| formula | space group | theory | volume [Å³ per atom] | measured |
|---|---|---|---|---|
| ZrIr | P2₁/m, #11 | r2SCAN meta-GGA | 18.1 | ZrIr (Pm-3m): volume = 18.26 Å³/atom (diffraction) |
| Ta₂PtAl₃ | P6₃/mmc, #194 | r2SCAN meta-GGA | 15.4 | - |
| ScAl₂Si | I4/mmm, #139 | r2SCAN meta-GGA | 16.6 | - |
| Gd₂RuOsP₂O₂ | P-4m2, #115 | r2SCAN meta-GGA | 16.0 | - |
| Cs₂WOF₅ | I4mm, #107 | r²SCAN+U | 21.4 | - |
| MgMnSbO₆ | P-31c, #163 | r²SCAN+U | 10.7 | - |
| RbCeAuSe₃ | Cmcm, #63 | r²SCAN+rVV10 | 28.2 | - |
| Na2Li3TlBr6 | C2/m | r²SCAN+rVV10 | 24.8 | - |
| Rb6Au2OF | R-3m | r²SCAN+rVV10 | 32.2 | - |
| NaTlCaO₃ | P2₁/m, #11 | r2SCAN meta-GGA | 13.7 | - |
| C₁₀H₁₂AgAsF₆N₄ | C2/c, #15 | r²SCAN+rVV10 | 9.9 | - |
| Cs2BeGeTe4 | Fddd | r²SCAN+rVV10 | 38.6 | - |
| InMoS2 | P63/mmc | r²SCAN+rVV10 | 19.9 | - |
| La₈Au₂In | C2/m, #12 | r2SCAN meta-GGA | 32.1 | - |
| HgGaF₆ | P-1, #2 | r2SCAN meta-GGA | 13.3 | - |
| NaCuSbTe₃ | P2₁/m, #11 | r²SCAN+rVV10 | 28.8 | - |
| Hf₂Ni₂InBi | I-42d, #122 | r2SCAN meta-GGA | 19.3 | - |
| Ti₄ZnAl₅ | P4/m, #83 | r2SCAN meta-GGA | 15.8 | - |
| Cu₃Al | R-3m, #166 | r2SCAN meta-GGA | 12.2 | - |
| YMnFeP₂ | I-4m2, #119 | r2SCAN meta-GGA | 14.9 | - |
| TlYGeS₄ | P2₁/m, #11 | r²SCAN+rVV10 | 24.6 | - |
| Cs₂PdH₆ | Fm-3m, #225 | r2SCAN meta-GGA | 20.2 | - |
| Cs₃PuNb₂O₈ | P-3m1, #164 | r²SCAN+U | 21.2 | - |
| Ba3SnS4 | Pmm2 | r²SCAN+rVV10 | 30.8 | - |
| KH2PO4 | P-1 | r2SCAN meta-GGA | 12.1 | KH2PO4 (Fdd2): volume = 11.85 Å³/atom (diffraction) |
| Cd3MnSe4 | P-43m | r²SCAN+rVV10 | 27.5 | - |
| Ba2GdGaS5 | P-1 | r²SCAN+rVV10 | 26.3 | - |
| Sr₃Ag₄Al₄ | I-43m, #217 | r2SCAN meta-GGA | 24.3 | - |
| RbK₂SeF | P4/mmm, #123 | r²SCAN+rVV10 | 27.4 | - |
| CuMgV₂O₇ | P2/c, #13 | r²SCAN+U | 12.4 | - |
| TaMoCo₆ | P-6m2, #187 | r2SCAN meta-GGA | 11.8 | - |
| ScZnAl2 | Ama2 | r2SCAN meta-GGA | 16.8 | - |